[r2SCAN, of the electrons alone, at long wavelengths] Y2Ti2O7 (yttrium dititanate) [No. 2]: birefringence = 0.071, refractive index = 2.202; vs experiment: Y2Ti2O7 (Fd-3m): refractive index 2.34 (quoted bulk value)
[DFT-r2SCAN] MnB4 (manganese tetraboride) [No. 71]: net magnetic moment μ = 0.00 μB per atom
[DFT-r2SCAN] Mn4Ni3As4 (310) [No. 215]: surface formation energy = 1.26 J m⁻²
[DFT-r2SCAN] In3GaN4 [I-42m]: net magnetic moment μ = 0.00 μB per atom
[DD-r2SCANH] BeAlF5 [No. 15]: computed band gap Eg = 15.19 eV
[r2SCAN+rVV10] Ga3OCl5 [No. 14]: incompressibility = 11 GPa
[Boltzmann equation in r2SCAN] ordered MgSn0.5Ge0.5N2 [No. 31]: ratio of coherence conductivity κc to total lattice thermal conductivity κL at 300 K (BTE with the r2SCAN functional) = 0.33 %, κL anisotropy (max/min) at 300 K from the r²SCAN phonon BTE = 1.40, smallest eigenvalue of the κL tensor at 300 K (r2SCAN-BTE) = 42.26 W m⁻¹ K⁻¹, r2SCAN Boltzmann-equation mean phonon linewidth relative to frequency at 300 K = 0.39 %, BTE-calculated mean phonon thermal conductivity κph at 300 K using the r²SCAN functional = 52.08 W m⁻¹ K⁻¹, r2SCAN orientationally averaged lattice thermal conductivity κ_lat for 20 nm grains at 300 K = 7.3 W m⁻¹ K⁻¹
[DFT-r2SCAN] Ag2In3AsS4 [No. 36]: ΔEf = -0.53 eV atom⁻¹
[r2SCAN+rVV10] K11In(PO4)4 [No. 1]: computed band gap Eg = 3.92 eV
[Meep, on r2SCAN with the gap of HSE06] ScHf2Ir2PtSnBiTe [No. 44] (remark: a lower bound): wire-grid polarisation extinction ratio for 365 nm light = 67.6 dB
[DFT-r2SCAN] Ca2AlSbO6 [No. 14]: volume = 11.0 Å3/atom
[r2SCAN+U] Li3UF6 [No. 12]: ρ = 5.79 g/cc, decomposition energy ΔEd (compound minus competing phases) = 40 meV per atom
[Eliashberg theory (on r2SCAN's linear response, with PBEsol's spin-orbit correction)] La3ThSi8 [No. 115]: clean-limit coherence length (r2SCAN, with any SOC correction) = 168 nm, λ × mean-squared phonon energy from r2SCAN (SOC correction included, if any) = 399 meV², logarithmic moment ω_log of the Eliashberg spectral function at the r2SCAN level, after any spin-orbit correction = 18.4 meV
[DFT-r2SCAN] LaIrSb3 (101) [No. 57]: surface formation energy = 0.92 J m⁻²
[DFT-r2SCAN] DyTaN2 [No. 194]: incompressibility = 266 GPa
[DFT-r2SCAN] ZnGa5Ge2N8 [No. 111]: ρ = 6.03 g/cc, decomposition energy ΔEd (compound minus competing phases) = 114 meV per atom, energy of cohesion = 4.26 eV atom⁻¹, N(EF) = 0.12 per eV per atom
[r2SCAN+rVV10] Cs2Cu2In2Te5 (001) [No. 82]: E_vac − E_VBM = 2.45 eV
[DFT-r2SCAN] YbGaC3 [No. 191]: net magnetic moment μ = 0.00 μB per atom
[r2SCAN+U] Cu2ZnNiO4 [No. 13]: incompressibility = 171 GPa
[DD-r2SCANH with spin-orbit coupling] MgAl2GeN4 [No. 31]: computed band gap Eg = 5.76 eV
[Meep, on PBEsol] Pt3AgIn6 [No. 164], gap: HSE06: best focus (BF) difference between two pitches on the photomask = 9.8 nm, dense-line contrast of the mask = 93.4 %
[r2SCAN+DMFT at 600 K with no U on the anions] Ni3MnSc4O12 [No. 2], double counting: following, bands: r2scan, kelvin: 600, wavelength: 633 (remark: as a metal, which may be false): paramagnetic band gap in the DMFT optical calculation = 0.0 eV, DMFT reflectance at 633 nm = 20 %, absorption coefficient at a wavelength of 633 nm from dynamical mean-field theory = 10.8 per μm, DMFT optical spectral weight below 0.5 eV relative to band theory = 17 %, DMFT solar absorptance of a flat metal surface = 79 %, visible light transmittance of a 10 nm metal film (DMFT) = 71 %
[DFT-r2SCAN] Nb3TcSi8 [P4/mmm]: ΔEf = -0.44 eV atom⁻¹
[DFT-r2SCAN] ordered Hf0.25Zr0.75N [No. 156]: volume = 12.2 Å3/atom
[DFT-r2SCAN] ordered LiIn0.5Al0.5 [No. 216]: ratio of the second-largest to the largest principal plasma energy = 1, solar absorptance of a flat surface = 41 %, daylight transmittance at a film thickness of 10 nm = 10 %, plasmonic FOM (−Re ε/Im ε) at 250 nm = 2.54, reflectivity at 250 nm = 79 %, reflectivity difference ΔR between polarisations at λ = 250 nm = 0 points
[DFT-r2SCAN] Mo2Si [No. 140]: volume = 14.4 Å3/atom
[a fit to the RPA's screening (on r2SCAN's bands)] SrMgO2 [Pnma]: screening parameter = 1.38 Å⁻¹
[Boltzmann equation in the hybrid HSE06] NbBO4 [No. 141], temperature: 300: mean phonon thermal conductivity at 300 K from Boltzmann transport with the HSE06 hybrid functional = 40.51 W m⁻¹ K⁻¹, smallest principal value of the lattice thermal conductivity tensor at 300 K (HSE06) = 36.1 W m⁻¹ K⁻¹, κL,max/κL,min at 300 K (HSE06, BTE) = 1.37, HSE06 mean relative line width of the phonon modes at 300 K from the Peierls-Boltzmann equation = 0.62 %, coherence (tunnelling) conductivity normalised to total κL at 300 K (HSE06 + BTE) = 1.27 %
[DFT-r2SCAN] Ca2TaNbO4F2 [Pbcm]: ρ = 5.98 g/cc, decomposition energy ΔEd (compound minus competing phases) = 16 meV per atom, energy of cohesion = 6.48 eV atom⁻¹
[DFT-r2SCAN] MgHf3B8 [No. 191]: ρel-ph (T = 300 K, lowest-resistivity direction) = 7.23 μΩ-cm, resistivity anisotropy ρ_max/ρ_min = 1.02, electrical resistivity due to phonon scattering at 77 K, calculated with Ziman's formula and the r2SCAN functional = 0.51 μΩ-cm, temperature coefficient of the phonon-limited resistivity at 300 K in r2SCAN = 0.534 % per K, Drude relaxation time at 300 K (r2SCAN) = 40.2 fs, r2SCAN plasma frequency = 4.09 eV
[DFT-r2SCAN] Dy2Se3 (dysprosium(III) selenide) [No. 62]: ΔEf = -2.17 eV atom⁻¹; vs experiment: Dy2Se3 (phase not stated): formation enthalpy -964 kJ/mol, or -2 eV/atom (direct synthesis calorimetry)
[r2SCAN+rVV10] Ag2CuAsSe2S2 (230) [No. 31]: surface formation energy = 0.39 J m⁻²